r²SCAN+rVV10 run on Rb₄U₃O₈(AsO₄)₂ [P2₁/m, No. 11] finished: incompressibility = 44 GPa
r2SCAN run on ScTi₉N₉ [P-1, No. 2] finished: incompressibility = 259 GPa
r2SCAN run on zinc-blende gallium(III) arsenide finished: incompressibility = 72 GPa; vs experiment: bulk modulus 75 GPa (cubic)
r2SCAN run on CuAu-ordered copper indium disulfide [P-4m2, No. 115] finished: incompressibility = 74 GPa; vs experiment: CuInS2 (chalcopyrite, I-42d): bulk modulus 71.1 GPa
r2SCAN run on HfMoP [P-62m, No. 189] finished: incompressibility = 216 GPa
r²SCAN+D4 run on C₁₄S₄F₈ [P2₁/c, No. 14] finished: incompressibility = 12 GPa
r2SCAN run on CrB4 [Im-3m] finished: incompressibility = 211 GPa; vs experiment: CrB4 (Pnnm): bulk modulus 232 GPa
r²SCAN+U run on K₂VO₃ [Cmcm, No. 63] finished: incompressibility = 62 GPa
r2SCAN run on TiTa2Fe8Al [P3m1] finished: incompressibility = 168 GPa
r2SCAN run on NiPdSi₂ [Pmc2₁, No. 26] finished: incompressibility = 172 GPa
r2SCAN run on Th₂C₂As [C2/c, No. 15] finished: incompressibility = 109 GPa
r²SCAN+U run on Mn₃Al₂Ge₃O₁₂ [Ia-3d, No. 230] finished: incompressibility = 158 GPa
r²SCAN+U run on Mn₃WO₆ [R-3, No. 148] finished: incompressibility = 138 GPa
r2SCAN run on rorisite (CaClF) [P4/nmm] finished: incompressibility = 56 GPa
r²SCAN+rVV10 run on ordered GaSb₀.₇₅P₀.₂₅ [P-43m, No. 215] finished: incompressibility = 62 GPa
PBEsol run on Ti₂VIn [P4/mmm, No. 123] finished: incompressibility = 126 GPa
r²SCAN+rVV10 run on K₂GeAs₂ [Ibam, No. 72] finished: incompressibility = 24 GPa
r2SCAN run on D019 Fe₃Sn [P6₃/mmc, No. 194] finished: incompressibility = 117 GPa
r2SCAN run on Ruddlesden–Popper Sr₃Ti₂O₇ finished: incompressibility = 154 GPa
PBEsol run on Fe4Al3Si [P4/mmm] finished: incompressibility = 208 GPa
r2SCAN run on Nd₂ThSi₄ [Immm, No. 71] finished: incompressibility = 96 GPa
r2SCAN run on FeCo₄Ga [P3m1, No. 156] finished: incompressibility = 185 GPa
r²SCAN+rVV10 run on quartz-type boron orthophosphate [P3₁21, No. 152] finished: incompressibility = 101 GPa; vs experiment: BPO4 (I-4): bulk modulus 56 GPa (powder, high-pressure X-ray diffraction)
r2SCAN run on Ti₂AsTe₂ [R-3m, No. 166] finished: incompressibility = 32 GPa
r2SCAN run on CaIn [Pm-3m, No. 221] finished: incompressibility = 38 GPa
r2SCAN run on ZnMoN₂ [P6₃mc, No. 186] finished: incompressibility = 259 GPa
r2SCAN run on CaAl₂Sb₂O₇ [R32, No. 155] finished: incompressibility = 68 GPa
r2SCAN run on ZrMn6Si6 [P6/mmm] finished: incompressibility = 173 GPa
r2SCAN run on ZrSiO4 [I41/amd] finished: incompressibility = 226 GPa; vs experiment: bulk modulus 224.5 GPa (single crystal, isothermal)
r2SCAN run on SrCeN₂ [R-3m, No. 166] finished: incompressibility = 124 GPa
r2SCAN run on Cu₂GeSe₂S [Cmc2₁, No. 36] finished: incompressibility = 71 GPa
r²SCAN+rVV10 run on Na4AgCl5 [Immm] finished: incompressibility = 33 GPa